Simulation summary

HfSi₂GeSe₈ [Cmm2, no. 35] was studied in DFT-PBEsol, where its formation energy from the elements equals -0.31 eV atom⁻¹.

Within r²SCAN+SOC, ZnSnF₆ [R3̄, no. 148] is found to have a formation energy from the elements of -2.32 eV atom⁻¹.

Cd₂SnSiAs₄ [I4̄, no. 82] was studied in DFT-r2SCAN, where its formation energy from the elements equals -0.20 eV atom⁻¹.

Li₂TeBr₆ [P3̄1m, no. 162] was studied in r²SCAN+D3(BJ), where its formation energy from the elements equals -1.20 eV atom⁻¹.

Within DFT-r2SCAN, Li₂MgGa [Fm3̄m, no. 225] is found to have a formation energy from the elements of -0.21 eV atom⁻¹.

In₅As₃O₃ [Pmm2, no. 25] was studied in SevenNet-l3i5 (machine-learned potential), where its formation energy from the elements equals -0.61 eV atom⁻¹.

Within DFT-r2SCAN, NbMoSi₂ [Imm2, no. 44] is found to have a formation energy from the elements of -0.24 eV atom⁻¹.

Ag₅Sn [C2, no. 5] was studied in MS-B86bl (remark: doubtful: it includes the strain energy of another functional's geometry), where its formation energy from the elements equals -0.04 eV atom⁻¹.

MgIn₂O₄ [P2₁/m, no. 11] was studied in PBEsol+D3(BJ), where its formation energy from the elements equals -1.96 eV atom⁻¹.

Within r²SCAN+D3(BJ)-ATM, Mg₃Nb₂O₈ [C2/m, no. 12] (remark: doubtful: it includes the strain energy of another functional's geometry) is found to have a formation energy from the elements of -2.98 eV atom⁻¹.

GaSe [C2/m, no. 12] was studied in r²SCAN+D3(BJ), where its formation energy from the elements equals -0.66 eV atom⁻¹. In the lab, GaSe (P-6m2) shows a formation enthalpy of -159 kJ/mol, or -0.824 eV/atom (298 K).

Within SevenNet-l3i5 (machine-learned potential), Y₃LuCo₄ [Cm, no. 8] is found to have a formation energy from the elements of -0.25 eV atom⁻¹.

Within rSCAN, BiTeSe [C2/m, no. 12] (remark: doubtful: it includes the strain energy of another functional's geometry) is found to have a formation energy from the elements of -0.27 eV atom⁻¹.

Within PET-MAD-S 1.6 (machine-learned potential), KAlS₂ [I4̄m2, no. 119] is found to have a formation energy from the elements of -1.48 eV atom⁻¹.

Within DFT-r2SCAN, PbTiO3 [P21/m] is found to have a formation energy from the elements of -2.53 eV atom⁻¹. In the lab, PbTiO3 (distorted CaTiO3 type, P4mm) shows a formation enthalpy of -286.5 kcal/mol (298 K).

Sn₂Ge₂S₂TeSe [Pm, no. 6] was studied in DFT (LDA), where its formation energy from the elements equals -0.30 eV atom⁻¹.

Within PET-OMAD-S (machine-learned potential), Ga4NPAs2 [P-4m2] is found to have a formation energy from the elements of -0.23 eV atom⁻¹.

ZnSiS₃ [R3̄, no. 148] was studied in DFT (LDA) (remark: doubtful: it relaxed to a cell whose proportions differ from the given one's by over 8%), where its formation energy from the elements equals -0.84 eV atom⁻¹.

Within DFT-PBEsol, Co₂WSi₆ [C222, no. 21] is found to have a formation energy from the elements of -0.19 eV atom⁻¹.

YAg₅ [F4̄3m, no. 216] was studied in MACE-MPA-0 (machine-learned potential), where its formation energy from the elements equals -0.18 eV atom⁻¹.

Cd₃In₂O₆ [R3m, no. 160] was studied in DFT-r2SCAN, where its formation energy from the elements equals -1.44 eV atom⁻¹.

CsAuF₅ [C2/m, no. 12] was studied in DFT-r2SCAN, where its formation energy from the elements equals -1.78 eV atom⁻¹.

Within vdW-DF2, AuBS₂ [I4̄2d, no. 122] is found to have a formation energy from the elements of -0.13 eV atom⁻¹.

Y4PAsBiSb [P2/m] was studied in SOGGA, where its formation energy from the elements equals -1.30 eV atom⁻¹.

NaGe₂H₃O₅ [P1, no. 1] was studied in DFT-PBEsol, where its formation energy from the elements equals -1.24 eV atom⁻¹.

Hf2Ru [I4/mmm] was studied in DFT-HSE06 (remark: doubtful: it includes the strain energy of another functional's geometry), where its formation energy from the elements equals -0.57 eV atom⁻¹.

Ba₄AsCl₅ [Immm, no. 71] was studied in LAK (remark: doubtful: it includes the strain energy of another functional's geometry), where its formation energy from the elements equals -2.57 eV atom⁻¹.

IrNi₂MgB [P4/mmm, no. 123] was studied in DFT-PBEsol, where its formation energy from the elements equals -0.32 eV atom⁻¹.

Ba₂SeTe [P4/mmm, no. 123] was studied in DFT-r2SCAN, where its formation energy from the elements equals -2.22 eV atom⁻¹.

Within optB88-vdW, In₄GaSb₃Te₃ [Pmm2, no. 25] (remark: doubtful: it includes the strain energy of another functional's geometry) is found to have a formation energy from the elements of -0.17 eV atom⁻¹.

Within DFT-PBEsol, Fr₂CuAgSO₃ [Cm, no. 8] is found to have a formation energy from the elements of -0.70 eV atom⁻¹.

ZrTi₂S₃Se₃ [P3m1, no. 156] was studied in DFT (LDA) (remark: doubtful: it includes the strain energy of another functional's geometry), where its formation energy from the elements equals -1.35 eV atom⁻¹.